## spinel ZnGa2O4 [Fd-3m]
PBEsol results
second-order elastic constant C33: 257 GPa
second-order elastic constant C44: 111 GPa
second-order elastic constant C66: 111 GPa

## C15 ZrMo₂
MS2 results
second-order elastic constant C33: 268 GPa
second-order elastic constant C44: 68.0 GPa
second-order elastic constant C66: 68.0 GPa

## magnesium silicide Mg₂Si [Fm3̄m]
vdW-DF-cx results
second-order elastic constant C33: 117 GPa
second-order elastic constant C44: 45.6 GPa
second-order elastic constant C66: 45.6 GPa
observed: C44 46 GPa

## K [Im3̄m]
r2SCAN results
second-order elastic constant C33: 4.0 GPa
second-order elastic constant C44: 2.6 GPa
second-order elastic constant C66: 2.6 GPa
observed: C44 1.9 GPa (300 K)

## HfB2O5 [P21/c]
LAK results
second-order elastic constant C33: 462 GPa
second-order elastic constant C44: 158 GPa
second-order elastic constant C66: 130 GPa

## wulfenite (PbMoO4) [I41/a]
PBE+D3 results
remark: D3 may have made this false
second-order elastic constant C33: 86.0 GPa
second-order elastic constant C44: 26.1 GPa
second-order elastic constant C66: 36.1 GPa
observed: C33 93.2 GPa (single crystal), C44 26.7 GPa (single crystal), C66 33.7 GPa (wulfenite, 298 K)

## LuNi₂B₂C [I4/mmm]
BEEF-vdW results
second-order elastic constant C33: 297 GPa
second-order elastic constant C44: 53.2 GPa
second-order elastic constant C66: 136 GPa
observed: C33 306.8 GPa (77 K, ultrasonic phase method), C44 59.7 GPa (77 K, ultrasonic phase method), C66 157.1 GPa (77 K, ultrasonic phase method)

## chalcopyrite CuGaS₂
revTPSS results
second-order elastic constant C33: 109 GPa
second-order elastic constant C44: 45.9 GPa
second-order elastic constant C66: 47.0 GPa

## C16 Zr2Ni [I4/mcm]
optB86b-vdW results
second-order elastic constant C33: 169 GPa
second-order elastic constant C44: 26.2 GPa
second-order elastic constant C66: 8.7 GPa
observed: C33 144.8 GPa (single crystal, 293 K), C44 23.99 GPa (single crystal, 293 K), C66 9.66 GPa (single crystal, 293 K)

## pyrite-type NiS₂ [Pa3̄]
RPBE results
second-order elastic constant C33: 133 GPa
second-order elastic constant C44: 53.5 GPa
second-order elastic constant C66: 53.5 GPa

## alpha-Ti₃SiC₂
optB86b-vdW results
second-order elastic constant C33: 360 GPa
second-order elastic constant C44: 156 GPa
second-order elastic constant C66: 141 GPa

## α-BiB3O6 [C2]
HSE06 results
second-order elastic constant C33: 128 GPa
second-order elastic constant C44: 9.8 GPa
second-order elastic constant C66: 70.8 GPa

## PrFe4P12 [Im-3]
BLYP results
second-order elastic constant C33: 266 GPa
second-order elastic constant C44: 102 GPa
second-order elastic constant C66: 102 GPa

## potassium iodide KI [Fm3̄m]
PBE results
second-order elastic constant C33: 24.2 GPa
second-order elastic constant C44: 3.8 GPa
second-order elastic constant C66: 3.8 GPa
observed: C44 3.7 GPa (rocksalt)

## barium boride BaB₆ [Pm3̄m]
PBE results
second-order elastic constant C33: 383 GPa
second-order elastic constant C44: 105 GPa
second-order elastic constant C66: 105 GPa

## ZnAl₂O₄ spinel [Fd3̄m]
HSE06 results
second-order elastic constant C33: 305 GPa
second-order elastic constant C44: 151 GPa
second-order elastic constant C66: 151 GPa
observed: C44 139 GPa (spinel, single crystal, 298 K, Brillouin scattering)

## layered perovskite Sr₂RuO₄
revPBE+D3 results
second-order elastic constant C33: 239 GPa
second-order elastic constant C44: 61.2 GPa
second-order elastic constant C66: 58.6 GPa
observed: C33 257.2 GPa (tetragonal layered perovskite, single crystal, 4 K, resonant ultrasound spectroscopy), C44 69.5 GPa (tetragonal layered perovskite, single crystal, 4 K, resonant ultrasound spectroscopy), C66 61.2 GPa (300 K, resonant ultrasound spectroscopy)

## rhombohedral BiFeO₃
PBE+D3 results
second-order elastic constant C33: 137 GPa
second-order elastic constant C44: 34.7 GPa
second-order elastic constant C66: 43.7 GPa
observed: C44 40 GPa (by acoustic pump-probe spectroscopy, on a single crystal)

## matlockite-type PbBrF
r2SCANh results
second-order elastic constant C33: 33.3 GPa
second-order elastic constant C44: 20.2 GPa
second-order elastic constant C66: 29.9 GPa

## Th3P4-type La₃S₄
LDA results
second-order elastic constant C33: 151 GPa
second-order elastic constant C44: 39.7 GPa
second-order elastic constant C66: 39.7 GPa

## rubidium copper chloride Rb₂CuCl₄ [Cmce]
LDA results
second-order elastic constant C33: 56.2 GPa
second-order elastic constant C44: 5.5 GPa
second-order elastic constant C66: 18.3 GPa

## rock salt YbSe [Fm3̄m]
PBE0 results
second-order elastic constant C33: 120 GPa
second-order elastic constant C44: 28.7 GPa
second-order elastic constant C66: 28.7 GPa

## calcite-type MgCO₃
PBE+D3 results
second-order elastic constant C33: 148 GPa
second-order elastic constant C44: 54.3 GPa
second-order elastic constant C66: 89.0 GPa
observed: C33 157 GPa (Brillouin scattering), C44 54.8 GPa (magnesite, 298 K), C66 93 GPa (Brillouin scattering)

## AlB2-type HfB₂
revTPSS results
second-order elastic constant C33: 481 GPa
second-order elastic constant C44: 287 GPa
second-order elastic constant C66: 282 GPa

## V₂AlC MAX phase [P6₃/mmc]
AM05 results
second-order elastic constant C33: 343 GPa
second-order elastic constant C44: 160 GPa
second-order elastic constant C66: 143 GPa

## hcp Re [P63/mmc]
revPBE results
second-order elastic constant C33: 655 GPa
second-order elastic constant C44: 151 GPa
second-order elastic constant C66: 169 GPa
observed: C33 682.7 GPa (single crystal, 298 K, adiabatic), C44 160.54 GPa (hcp, single crystal, 298 K, adiabatic), C66 171.4 GPa (hexagonal, single crystal, 298 K)

## Ti₂AlC MAX phase
vdW-DF-cx results
second-order elastic constant C33: 282 GPa
second-order elastic constant C44: 115 GPa
second-order elastic constant C66: 125 GPa

## rhombohedral perovskite PrAlO₃
optB86b-vdW results
second-order elastic constant C33: 406 GPa
second-order elastic constant C44: 123 GPa
second-order elastic constant C66: 110 GPa

## niobium iron antimonide NbFeSb [F4̄3m]
r2SCAN+D3 results
second-order elastic constant C33: 355 GPa
second-order elastic constant C44: 74.9 GPa
second-order elastic constant C66: 74.9 GPa

## rock salt HfC
PBE+D3 results
second-order elastic constant C33: 533 GPa
second-order elastic constant C44: 175 GPa
second-order elastic constant C66: 175 GPa
observed: C44 180 GPa

## CeOs4P12 [Im-3]
AM05 results
second-order elastic constant C33: 368 GPa
second-order elastic constant C44: 122 GPa
second-order elastic constant C66: 122 GPa

## erbium palladium antimonide ErPdSb [F4̄3m]
revPBE results
second-order elastic constant C33: 134 GPa
second-order elastic constant C44: 46.8 GPa
second-order elastic constant C66: 46.8 GPa